Calculated properties

In4GaAs5 [I-4] by HSE06 -> calculated least direct gap 0.57 eV, calculated band gap with spin-orbit coupling 0.44 eV; vs measured: In0.8Ga0.2As (alloy, zinc blende, F-43m): band gap = 0.55 eV (film, 77 K, photoluminescence), band gap = 0.52 eV (film, 300 K, photoluminescence)
Sr2MgSbO5F [Pc] by r2SCAN -> calculated least direct gap 3.34 eV
PdO2 [Pbcn] by r2SCAN -> calculated least direct gap 0.50 eV
Gd2GaTaO7 [Imma] by HSE06 -> calculated least direct gap 4.74 eV
NiGa2O4 [Imma] by HSE06 -> calculated least direct gap 3.07 eV; vs measured: NiGa2O4 (alloy, Fd-3m): band gap = 3.8 eV (film, spectroscopic ellipsometry)
CrVO4-type GaPO4 by HSE06 -> calculated least direct gap 5.56 eV, density 4.38 g/cm³; vs measured: GaPO4 (P3121): band gap = 7.1 eV; GaPO4 (trigonal (quartz form), P3121): density = 3.54 g/cm³ (X-ray density)
CsSe3S3 [P-1] by HSE06 -> calculated least direct gap 2.06 eV
AgTaF6 [P42/mcm] by HSE06 -> calculated least direct gap 5.56 eV
Mg3WN4 [Pmn21] by HSE06 -> calculated least direct gap 5.00 eV
CaMnO3 [Pnma] by r2SCAN -> calculated least direct gap 1.42 eV; vs measured: band gap = 1.55 eV (onset of optical conductivity)
GeO2 [Pbca] by HSE06 -> calculated least direct gap 4.19 eV, density 6.02 g/cm³; vs measured: GeO2 (phase not stated): density = 4.25 g/cm³; GeO2 (rutile, P42/mnm): band gap = 4.68 eV
CaGe38TcTe8Se32 [P1] by HSE06 -> calculated least direct gap 1.18 eV
BaAg7FeV7F48 [Cm] by HSE06 -> calculated least direct gap 0.79 eV
InAl3P4 [P63mc] by HSE06 -> calculated least direct gap 2.31 eV, calculated band gap with spin-orbit coupling 2.28 eV
Li16Zn8Al16Se39 [P1] by HSE06 -> calculated least direct gap 3.24 eV, calculated band gap with spin-orbit coupling 3.20 eV
Ba3(O2)4 [Pmma] by r2SCAN -> calculated least direct gap 0.78 eV